Li₂CN₂ (I4/mmm), P = 9 GPa
functional: PBE0
calculated smallest direct gap: 5.884 eV

CdTe
functional: HSE06@PBE
calculated smallest direct gap: 1.443 eV
measured: band gap 1.49 eV (zincblende, 298 K, direct)

ordered Sn₀.₂₅Si₀.₇₅ (P4̄m2)
functional: HSE06 hybrid DFT
calculated smallest direct gap: 1.028 eV

NaCl-type SrSe, (001) biaxial strain, ε = -2.4%
functional: HSE06 hybrid DFT
calculated smallest direct gap: 3.541 eV
measured: unstrained SrSe (Fm-3m): smallest direct gap 4.47 eV (single crystal, optical spectra)

CaC2-type BaO₂, strained +3% in shear between [110] and [001]
functional: HSE06@PBE
calculated smallest direct gap: 3.950 eV

rutile SnO₂ (P4₂/mnm), (001) biaxial strain, ε = -3%
functional: r²SCAN+D3(BJ)
calculated smallest direct gap: 2.136 eV
measured: unstrained SnO2 (P42/mnm): band gap 3.62 eV (300 K)

layered LiRhO₂ (R3̄m), uniaxial ε_[112̄0] = +1.6%, ε⊥ = 0
functional: DFT (PBEsol)
calculated smallest direct gap: 1.381 eV

cubic K₃Bi, P = 0.5 GPa
functional: GLLB-SC
calculated smallest direct gap: 2.017 eV

CdCN₂ (R3̄m), P = 20 GPa
functional: mBJ
calculated smallest direct gap: 4.332 eV

MgHgSe2 (R3m)
functional: WC
calculated smallest direct gap: 0.185 eV

delafossite CuAlO₂ (R3̄m), P = 4 GPa
functional: DFT-LDA
calculated smallest direct gap: 2.485 eV

2H-AgInO₂ (P6₃/mmc)
functional: MS2
calculated smallest direct gap: 1.287 eV
measured: AgInO2 (3-layer polytype, R-3m): smallest direct gap 3.0 eV (powder, diffuse reflectance)

NaCl
functional: DFT-LDA
calculated smallest direct gap: 5.076 eV
measured: band gap 8.8 eV (cubic)

GaP
functional: HSE06@PBE
calculated smallest direct gap: 2.789 eV
measured: smallest direct gap 2.8 eV

HfSiC₂ (R3m), +2% uniaxial strain parallel to [0001]
functional: optB88-vdW
calculated smallest direct gap: 1.254 eV

ZnO, (0001) biaxial strain, ε = +1.2%
functional: DFT (PBE)
calculated smallest direct gap: 0.904 eV
measured: unstrained ZnO (P63mc): band gap 3.4 eV